DFT results

## 4H-zinc sulfide (11-20) surface [No. 186], 7.6 Å slab
PET-MAD-S 1.6+D3(BJ) (machine-learned potential) results
surface energy: 0.67 J/m2

## CuO [P42/mmc], (101) surface, 10.2 Å film
MACE-MPA-0 (machine-learned potential) results
surface energy: 0.54 J/m2

## Hf [Fm-3m], (110) surface, 14.0 Å film
rSCAN results
remark: doubtful: it includes the strain energy of another functional's geometry
surface energy: 1.84 J/m2

## Ba2CaF6 [P-3m1]
PET-MAD-S 1.6 (machine-learned potential) results
remark: without LO-TO splitting
highest zone-center phonon frequency: 379 cm-1

## Al1 As1 Ga1 In2 P3 [No. 38], neutral P_As, supercell size: 32 atoms, reference: pure elements
SevenNet-0+D3(BJ) (machine-learned potential) results
formation energy: -0.12 eV

## rocksalt lithium chloride, neutral V_Cl, Li-rich case, periodic cell with 54 atoms
PBE results
formation energy: 0.83 eV

## Au1 In2 Sn2 [No. 5], Ag_Au (site 1 of 2), 1 out of 6
LDA results
density of states within about 0.4 eV of the Fermi level: 0.415 states/eV per atom

## ScIn2AlN4 [Cmmm], neutral In-on-Al antisite, 32-atom cell, from the pure elements
MACE-MPA-0 (machine-learned potential) results
formation energy: 2.49 eV

## Au1 Co1 In4 [No. 166]
r2SCAN results
remark: doubtful: it includes the strain energy of another functional's geometry
formation energy: -0.11 eV/atom

## Bi4 Cl1 O4 P1 (010) surface [No. 12], 5.8 Å slab
WC results
computed band gap: 0.00 eV

## molybdenum mononitride, film with its surfaces parallel to the (11-20) planes, thickness ≈ 7 Å, Ti substituted for the outermost Mo
PBE results
computed band gap: 0.00 eV

## PtAu [P4/mmm]
PBEsol results
remark: doubtful
density of states within about 0.4 eV of the Fermi level: 0.814 states/eV per atom

## MnP-type palladium monogermanide (010) surface [No. 62], 7.1 Å slab
PBE results
work function: 4.41 eV

## vanadium dioxide, film with its surfaces parallel to the (100) planes, thickness ≈ 11 Å, Se substituted for the outermost O
PBE results
net magnetic moment: 0.34 μB/atom

## Pb3 S2 Se1 (11-20) surface [No. 164], 4.2 Å slab
PBE results
electron affinity: 3.11 eV

## HfZr [P-6m2], (11-20) surface, 6.3 Å film
r2SCAN results
work function: 3.05 eV

## Ge1 Pt2 Si1 (010) surface [No. 11], 3.7 Å slab
LDA results
remark: doubtful: it includes the strain energy of another functional's geometry
surface energy: 1.25 J/m2

## In3Al3PAs5 [P3m1], Zn substituting for Al (site 2 of 3), 1 in 9
PBE results
lattice constant a: 4.156 Å
lattice constant c: 20.71 Å
mean distance from the doped site to its 4 nearest neighbours: 2.508 Å
change in volume per atom: -0.266 %

## C1 N1 Nb2 (11-20) surface [No. 156], 6.5 Å slab
PBE results
work function: 3.77 eV

## NiB [Cmcm], (001) surface, 5.9 Å film
PBE results
remark: doubtful: it includes the strain energy of another functional's geometry
surface energy: 2.59 J/m2

## SnO2 [R32]
PBE0@PBE results
computed band gap: 4.54 eV
measured: SnO2 (P42/mnm): band gap = 3.6 eV (bulk)

## bcc iron [No. 229]
PBEsol results
density of states within about 0.2 eV of the Fermi level: 0.938 states/eV per atom
mean Fermi velocity: 4.205 10⁵ m/s
spin polarisation near the Fermi level: 44.79 %
largest spin moment on one atom: 2.109 μB
measured: ordered moment = 2.2 μB (for Fe, neutron scattering)

## Mo1 S2 Se2 W1 [No. 8], ultrathin sheet, number of layers: 2
r2SCAN+D3(BJ) results
remark: doubtful
electron affinity: 4.14 eV

## B2 Co1 Fe3 [No. 42], neutral Fe_Co, biaxial ε_∥ = +1.6% on (010) ≡ {110}_tet, 24 atoms/cell
LDA results
density of states within about 0.4 eV of the Fermi level: 0.934 states/eV per atom
spin polarisation near the Fermi level: -7.33 %
net spin moment of the cell: 21.38 μB
largest spin moment on one atom: 1.595 μB

## CsCl-type ruthenium monosilicide (110) surface [No. 221], 8.2 Å slab
PET-OMAD-S (machine-learned potential) results
surface energy: 1.80 J/m2

## wurtzite cadmium telluride [No. 186]
HSE06@PBE results
computed smallest direct gap: 1.615 eV
measured: CdTe (P63mc): band gap = 1.47 eV (film, UV-Vis absorption)

## hexagonal cadmium selenide (10-10) surface, 3.8 Å slab
WC results
remark: doubtful: it includes the strain energy of another functional's geometry
surface energy: 0.34 J/m2

## K6Si2O7 [P21/c], neutral K vacancy (site 1 of 3), 30-atom cell
r2SCAN+D3(BJ) results
net spin moment of the cell: 1 μB
largest spin moment on one atom: 0.093 μB

## Al3N2P [P3m1], Zn substituting for Al (site 3 of 6), 1 in 18
LAK results
remark: doubtful: it includes the strain energy of another functional's geometry
substitution energy: 1.09 eV

## Br1 Cl1 In2 O2 [No. 25], ultrathin sheet, number of layers: 2
LDA results
remark: doubtful
ionization energy: 7.38 eV

## Bi1 Ge1 Sc1 Te4 [No. 160]
r2SCAN results
remark: doubtful: it includes the strain energy of another functional's geometry
formation energy: -0.59 eV/atom

## rhodium silicide [No. 14]
LDA results
density of states within about 0.2 eV of the Fermi level: 0.095 states/eV per atom